First-principles data

When carbon dioxide phase III (pressure: 6 GPa) is calculated with DD-RSH-CAM, the theoretical lowest direct band-gap energy E_dir is 12.85 eV.

When tetragonal Cs2InCl5 [P4/mmm] (under uniaxial strain of +0.5% in the [100] direction) is calculated with HSE06 hybrid DFT, the theoretical lowest direct band-gap energy E_dir is 4.411 eV, the strain energy is 0.049 meV per atom and the uniaxial stress (tension positive) is 0.079 GPa.

When Cu2CrSe4 [P-42m] is calculated with SG4 (remark: doubtful: the gap is so narrow that the bands may be crossed or inverted), the theoretical lowest direct band-gap energy E_dir is 0.123 eV.

When zinc-blende CdS [F-43m] (+1.5% shear strain between [110] and [001]) is calculated with HSE06 hybrid DFT, the theoretical lowest direct band-gap energy E_dir is 2.066 eV, the harmonic mean of the directional hole effective masses is 0.369 m_e, the strain energy is 0.507 meV per atom and the σ_shear is 0.416 GPa. Measurements on unstrained CdS (P63mc) find a hole mass of 0.8 m_e (300 K). Measurements on unstrained CdS (sphalerite, F-43m) find a band gap of 2.42 eV (298 K).

When monoclinic SnGe3Se3Te [Pm] (under biaxial strain of +2.4% in the (001) plane) is calculated with GW (G₀W₀@PBE), the theoretical lowest direct band-gap energy E_dir is 1.067 eV.

We ran r²SCANh on rhombohedral Sr2CaB6O12 [R-3] and found that its theoretical lowest direct band-gap energy E_dir is 6.901 eV and its median photon energy of the optical transitions is 13.14 eV.

We ran sX-LDA on monoclinic CsLiTeBr4Cl2 [C2] and found that its theoretical lowest direct band-gap energy E_dir is 3.178 eV.

When tetragonal MgTa2O6 (magnesium ditantalate) [P4_2/mnm] (under biaxial strain of -4.5% in the (001) plane, other dimensions fixed) is calculated with HSE06 hybrid DFT, the theoretical lowest direct band-gap energy E_dir is 4.917 eV, the harmonic mean of the directional hole effective masses is 1.613 m_e, the strain energy is 69.93 meV per atom and the mean in-plane stress σ_∥ (positive = tensile) is -24.28 GPa. Experimentally, unstrained MgTa2O6 (P42/mnm) has a band gap of 4.28 eV (absorption edge in optical transmission).

We ran HSEsol on orthorhombic MgCd2Te3 [Imm2] and found that its theoretical lowest direct band-gap energy E_dir is 2.027 eV.

We ran HSE06 hybrid DFT on orthorhombic Pb4SSe2Te [F222] (under biaxial strain of +3% in the (110) plane, other dimensions fixed) and found that its theoretical lowest direct band-gap energy E_dir is 0.691 eV, its strain energy is 18.81 meV per atom and its mean in-plane stress σ_∥ (positive = tensile) is 3.035 GPa.

When monoclinic Rb2SrSn2Se4 [C2/m] (fixed Rb2SrSn2S4 cell) is calculated with DFT (PBEsol), the theoretical lowest direct band-gap energy E_dir is 0.650 eV.

We ran CAM-B3LYP on monoclinic C3H3BrN2O3 [P2_1/m] (pressure: 2 GPa) and found that its theoretical lowest direct band-gap energy E_dir is 7.043 eV.

When trigonal TiPtS4 [P-3m1] is calculated with HSE06+D3(BJ), the theoretical lowest direct band-gap energy E_dir is 1.050 eV.

When C12H12CrO6 [R3] (at 1.5 GPa) is calculated with r²SCAN+D3(BJ), the theoretical lowest direct band-gap energy E_dir is 3.598 eV.

When C6H10O6 [C2] (at 6 GPa) is calculated with evGW0@r²SCAN, the theoretical lowest direct band-gap energy E_dir is 7.921 eV.

We ran r2SCAN meta-GGA on InAl4As4Sb [R3m] (+1% biaxial strain in the (0001) plane, other dimensions held) and found that its theoretical lowest direct band-gap energy E_dir is 0.943 eV.

We ran r2SCAN meta-GGA on monoclinic In3GaAl6As6Sb4 [C2] (under uniaxial strain of +2% in the [100] direction) and found that its theoretical lowest direct band-gap energy E_dir is 1.024 eV.

We ran HSE06 hybrid DFT on monoclinic KTi2NbO6 [C2/m] and found that its theoretical lowest direct band-gap energy E_dir is 1.587 eV.

We ran HSE06 hybrid DFT on tetragonal BaAgPO4 [I-4] and found that its theoretical lowest direct band-gap energy E_dir is 4.613 eV and its median photon energy of the optical transitions is 12.90 eV.

When tetragonal ZnGaAlS4 [I-4] (under biaxial strain of +2.4% in the (001) plane, other dimensions fixed) is calculated with r²SCAN+rVV10, the theoretical lowest direct band-gap energy E_dir is 3.260 eV.

When HfTiS4 [I-4] is calculated with B3PW91, the theoretical lowest direct band-gap energy E_dir is 3.240 eV.

When C10H10Cl2HgN6O2 [P-1] is calculated with HSE06+D3(BJ), the theoretical lowest direct band-gap energy E_dir is 3.875 eV.

We ran HSE12 on tetragonal CdZn3O4 [P-4m2] and found that its theoretical lowest direct band-gap energy E_dir is 2.301 eV. When CdZn3O4 (alloy, P63mc) is measured, the band gap is 2.46 eV (film, near-band-edge luminescence).

When orthorhombic CuNCO [Cmcm] is calculated with HSE06 hybrid DFT, the theoretical lowest direct band-gap energy E_dir is 3.405 eV.

When rhombohedral Pb3HgSTe3 [R3m] is calculated with SCAN+rVV10 (remark: doubtful: the gap is so narrow that the bands may be crossed or inverted), the theoretical lowest direct band-gap energy E_dir is 0.677 eV.

We ran HISS on monoclinic Zn4S2SeTe [Pm] (under biaxial strain of -2.4% in the (001) plane) and found that its theoretical lowest direct band-gap energy E_dir is 1.946 eV.

We ran HSE06+D3(BJ) on rhombohedral AsP3 [R3m] (under biaxial strain of -2.25% in the (0001) plane) and found that its theoretical lowest direct band-gap energy E_dir is 2.003 eV.

We ran DD-RSH-CAM on tetragonal AgHBr2 [I4/mcm] and found that its theoretical lowest direct band-gap energy E_dir is 3.597 eV.

We ran DFT (PBEsol) on monoclinic La2Hf2O7 (LHO) [C2/m] and found that its theoretical lowest direct band-gap energy E_dir is 4.232 eV.

We ran HSE06@PBE on monoclinic RbAuCl4 (rubidium tetrachloroaurate(III)) [P2_1/c] (fixed KAuCl4 cell) and found that its theoretical lowest direct band-gap energy E_dir is 2.656 eV.

When Lu2Cu2SrPbTe6 [Amm2] is calculated with HSE06 hybrid DFT, the theoretical lowest direct band-gap energy E_dir is 1.676 eV.

We ran r²SCAN0 on triclinic C5H13N3O3 [P-1] and found that its theoretical lowest direct band-gap energy E_dir is 6.839 eV.